{"compound": "YCuO3", "space_group": "R-3c", "method": "PBEsol", "volume [Å³/atom]": 10.5}
{"compound": "wurtzite InN", "method": "LDA", "volume [Å³/atom]": 15.3, "measured": "volume 15.39 Å³/atom (diffraction)"}